How well do first-principles methods describe BaPt2Cd4 (P42/mnm)?

Lattice constant a
- calculated, r²SCAN: 8.438 Å
- experiment: 8.372 Å (293 K, diffraction)

Volume
- calculated, r²SCAN: 22.68 Å³/atom
- calculated, PBE: 23.38 Å³/atom
- experiment: 22.34 Å³/atom (293 K, diffraction)

Lattice constant c
- calculated, r²SCAN: 4.451 Å
- experiment: 4.462 Å (293 K, diffraction)